First-principles data

MACE-MPA-0 (machine-learned potential) predicts that rhombohedral germanium monosulfide (R3m) has an atomic volume of 21 Å^3/atom. Experimentally, GeS (Pnma) has a volume of 20.54 Å³/atom (diffraction).
PBE gives Ba2ZrTiO6 (P4mm) (-1% biaxial strain in the (001) plane) an a of 5.752 angstrom, a lattice constant c of 4.287 angstrom, a mass density of 5.967 g/cc, a mean NN distance of 2.150 angstrom, a minimum first-shell coordination distance d_min of O of 1.804 angstrom and a distance from O to its farthest first-shell neighbor of 2.183 angstrom.
PBE predicts that monoclinic InAl3As4 (Pm) has a computed E_gap of 1.0 eV.
PBEsol gives monoclinic HfPtS4 (P2/m) (biaxially strained by -0.8% in the (001) plane) (remark: doubtful: it includes the strain energy of another functional's geometry) an energy relative to the unstrained structure of 1.472 meV per atom.
PBEsol gives In2AlGaN3As (Amm2) a ΔHf of -0.1 eV/atom.
revPBE predicts that Pt2PdRuSi4 (Pm) has a computed E_gap of 0.0 eV.
EAM (force field) gives orthorhombic TiMo (Cmmm) (+2.4% [100]/[010] shear strain) (remark: doubtful: it relaxed to a cell whose proportions differ from the given one's by over 8%) a frequency of the lowest Γ-point optical mode (negative values denote imaginary frequencies) of 114.9 cm-1.
LDA gives an atomically thin sheet of GeGaSbTe4 (remark: doubtful) an EA of 5.2 eV.